Calculated properties

half-Heusler YPdSb [F-43m], -2.4% biaxial strain in the (001) plane
functional: LDA
calculated minimum direct band gap: 1.143 eV

3R-WS2, strained +4.5% in shear between [1-100] and [11-20]
functional: rev-vdW-DF2
calculated minimum direct band gap: 1.868 eV
experimental value: unstrained WS2 (3R, R3m): smallest direct gap 2.06 eV (77 K, A exciton transition energy, exciton binding not added)

SrSnPbTe3 [Imm2], on the lattice of CaSnPbTe3
functional: SCAN+rVV10
calculated minimum direct band gap: 0.978 eV

SiGe [P-4m2], +3% uniaxial strain along [100], other dimensions held
functional: LDA
remark: doubtful: the gap is so narrow that the bands may be crossed or inverted
calculated minimum direct band gap: 0.180 eV

orthorhombic ordered Sn0.5Si0.5O2 [No. 65], +2% axial strain along [001] at fixed cross-section
functional: PBEsol
calculated minimum direct band gap: 1.819 eV

rhombohedral LuCdAsS [No. 160], in the CdInAsS lattice
functional: HSE06
calculated minimum direct band gap: 2.214 eV

monoclinic SnBr2 [No. 12], in the SnCl2 lattice
functional: HISS
calculated minimum direct band gap: 2.488 eV
experimental value: unstrained SnBr2 (Pnma): band gap 3.5 eV (single crystal, 300 K, optical absorption)

monoclinic ordered Zr0.5Ti0.5O2 [No. 5]
functional: evGW0@PBEsol
calculated minimum direct band gap: 5.383 eV
experimental value: Zr0.5Ti0.5O2 (alloy, Pbcn): band gap 3.65 eV (diffuse reflectance at room temperature)

rhombohedral ordered ZnSi0.5Ge0.5Se3 [No. 146], uniaxial [0001] strain of -0.75%
functional: HSE06+D3(BJ)
calculated minimum direct band gap: 1.139 eV
ΔE vs. the undeformed cell: 0.154 meV per atom
tension-positive uniaxial stress: -0.354 GPa

NbGaF6 [P312], -0.8% biaxial strain in the (0001) plane
functional: HSE03
calculated minimum direct band gap: 3.947 eV

rhombohedral CaHOF [No. 160], -0.8% biaxial strain parallel to (0001)
functional: PBEsol
calculated minimum direct band gap: 5.136 eV

10H-SiC [No. 156], at p = 16 GPa
functional: HSEsol
calculated minimum direct band gap: 4.097 eV
experimental value: SiC (3C, F-43m) at ambient pressure: smallest direct gap 5.8 eV (X5v-X1c critical point transition, assigned with band calculation, reflectivity)

Bi2Sn2O7 [C2/m]
functional: HLE17
calculated minimum direct band gap: 2.550 eV

tetragonal Na2RbSbO4 [No. 121], +3% biaxial strain in (001), no Poisson relaxation
functional: mTASK
calculated minimum direct band gap: 5.161 eV

rhombohedral ordered Mg0.5Zn0.5S0.5Se0.5 [No. 160]
functional: optB86b-vdW+U
calculated minimum direct band gap: 2.089 eV

rock-salt PbSe, strained +4.5% in shear between [110] and [001]
functional: LC-ωPBE
calculated minimum direct band gap: 4.231 eV
experimental value: unstrained PbSe (rocksalt, Fm-3m): smallest direct gap 0.29 eV (300 K)